First-principles data

Q: What does r²SCAN give for intermetallic RhCo in P-3m1?
A: The lattice parameter along the a axis is 2.623 Å, the c is 12.61 Å, the ρ_calc is 10.73 g/cc, the average nearest-neighbour interatomic distance is 2.538 Å and the shortest interatomic contact is 2.481 Å.

Task: estimate the r²SCAN result for intermetallic WAu9Sn2 in R3 (widely separated impurity pair).
Answer: lattice parameter along the a axis 10.16 Å, c 14.62 Å and d_min(W–W) 4.861 Å

Task: estimate the r²SCAN result for CrB-type scandium monosilicide.
Answer: lattice parameter along the a axis 3.995 Å, unit-cell edge length b 9.893 Å, c 3.660 Å, ρ_calc 3.354 g/cc, average nearest-neighbour interatomic distance 2.599 Å and shortest interatomic contact 2.428 Å
Experimentally, it has a = 3.988, b = 9.882, c = 3.659 Å (powder, experimental cell quoted from ICSD 42946, on the paper's own axes) and a density of 3.363 g/cm³ (X-ray).

Task: estimate the r²SCAN result for Sr2TiPbO6 (strontium titanium lead oxide) in P21/c.
Answer: lattice parameter along the a axis 5.717 Å, unit-cell edge length b 5.738 Å and c 9.888 Å

Task: estimate the r²SCAN result for PbHgMgGeAs4 in C2.
Answer: lattice parameter along the a axis 8.609 Å, unit-cell edge length b 11.78 Å, c 6.089 Å, ρ_calc 6.115 g/cc, average nearest-neighbour interatomic distance 2.530 Å and average nearest-neighbor distance around Pb (CN = 4) 2.718 Å

Task: estimate the r²SCAN result for intermetallic SrAu2ZnGa in I-4m2.
Answer: lattice parameter along the a axis 4.375 Å and c 11.27 Å

Task: estimate the r²SCAN result for Pd6ZnIn5 in C2/m.
Answer: lattice parameter along the a axis 7.901 Å, unit-cell edge length b 13.74 Å, c 4.572 Å, ρ_calc 10.47 g/cc, average nearest-neighbour interatomic distance 2.742 Å and β (conventional cell) 125.3 °

Task: estimate the r²SCAN result for a Sr-for-Ba substitution (Sr_Ba) in BaCoSi2 (barium cobalt silicide) in Pmmn (sublattice concentration 1/8).
Answer: lattice parameter along the a axis 3.881 Å, unit-cell edge length b 6.435 Å, c 6.414 Å, average of the 20 shortest interatomic distances from the doping site 3.647 Å and relative change in volume per atom -0.936 %

Q: What does r²SCAN give for Ge substituting for Cu (site 2 of 2) in Cu3AsSe4 in I-42m (1 in 12)?
A: The lattice parameter along the a axis is 5.586 Å, the c is 11.31 Å, the average of the 4 shortest interatomic distances from the doping site is 2.403 Å and the relative change in volume per atom is 2.986 %.

Task: estimate the PBEsol result for a (101)-cut slab of Sc2Sb (scandium antimonide) (slab thickness of about 7 Å).
Answer: lattice parameter along the a axis 4.164 Å, unit-cell edge length b 8.801 Å, average nearest-neighbour interatomic distance 2.830 Å and vertical distance between the top and bottom atoms 5.570 Å

Q: What does r²SCAN+D3(BJ) give for Pt5S4Se6 in P-3m1?
A: The lattice parameter along the a axis is 3.651 Å and the c is 26.15 Å.

Q: What does r²SCAN give for intermetallic Pd9CuSn2 in P4/mmm?
A: The lattice parameter along the a axis is 3.991 Å and the c is 11.61 Å.

Task: estimate the HSE06 result for an As-for-N substitution (As_N) (5-fold site) in Rb2N3I in P4/mbm (sublattice concentration 1/12).
Answer: lattice parameter along the a axis 6.491 Å, c 8.354 Å, average nearest-neighbor distance at the doped site 1.749 Å and relative change in volume per atom 7.056 %

Q: What does r²SCAN give for Rh substituting for Zr in Zr2Si in I4/mcm (1 in 16)?
A: The lattice parameter along the a axis is 6.541 Å, the c is 5.312 Å, the average of the 15 shortest interatomic distances from the doping site is 3.161 Å and the relative change in volume per atom is -2.389 %.

Q: What does HSE06 give for Mg2HgZn2Se5 (magnesium mercury zinc selenide) in R3m?
A: The lattice parameter along the a axis is 4.163 Å, the c is 51.27 Å, the ρ_calc is 5.016 g/cc, the average nearest-neighbour interatomic distance is 2.529 Å and the shortest interatomic contact is 2.467 Å.

Q: What does HSE06 give for a Sn-for-Ge substitution (Sn_Ge) in germylpotassium in Pm (sublattice concentration 1/6)?
A: The lattice parameter along the a axis is 7.450 Å, the unit-cell edge length b is 4.784 Å, the c is 5.443 Å, the average of the 3 shortest interatomic distances from the doping site is 1.790 Å and the relative change in volume per atom is 2.561 %.

Q: What does r²SCAN give for a Ru-for-W substitution (Ru_W) in intermetallic WAl5 in P6322 (sublattice concentration 1/6)?
A: The lattice parameter along the a axis is 4.862 Å, the c is 8.804 Å, the average of the 12 shortest interatomic distances from the doping site is 2.762 Å and the relative change in volume per atom is -0.611 %.

Q: What does r²SCAN give for N substituting for O (next to 2 W) in WTiO4 in Pmc21 (1 in 16)?
A: The lattice parameter along the a axis is 3.881 Å, the unit-cell edge length b is 9.065 Å, the c is 5.613 Å, the average of the 2 shortest interatomic distances from the doping site is 1.827 Å and the relative change in volume per atom is 1.663 %.

Q: What does r²SCAN give for molybdenum diarsenide in P21?
A: The lattice parameter along the a axis is 3.275 Å, the unit-cell edge length b is 5.324 Å, the c is 6.108 Å, the ρ_calc is 7.958 g/cc, the average nearest-neighbour interatomic distance is 2.466 Å and the average As nearest-neighbor distance is 2.405 Å.

Q: What does r²SCAN give for a Cu-for-Mg substitution (Cu_Mg) in normal spinel magnesium aluminum oxide (12.5% Cu doping)?
A: The lattice parameter along the a axis is 8.084 Å, the average of the 4 shortest interatomic distances from the doping site is 1.949 Å and the relative change in volume per atom is -0.014 %.

Q: What does PBEsol give for a 2D sheet of In2Bi2Sb2Te9?
A: The lattice parameter along the a axis is 4.274 Å, the unit-cell edge length b is 11.28 Å and the vertical distance between the top and bottom atoms is 7.360 Å.

Task: estimate the r²SCAN result for Ga7P4Sb3 in Cm.
Answer: lattice parameter along the a axis 7.038 Å, unit-cell edge length b 4.063 Å and c 23.41 Å

Q: What does r²SCAN give for D022 Ni3Mo?
A: The lattice parameter along the a axis is 3.544 Å, the c is 7.359 Å, the ρ_calc is 9.772 g/cc, the average nearest-neighbour interatomic distance is 2.506 Å and the shortest interatomic contact is 2.506 Å.

Task: estimate the r²SCAN result for TiRh3In2 in P4/mmm.
Answer: lattice parameter along the a axis 3.096 Å and c 10.03 Å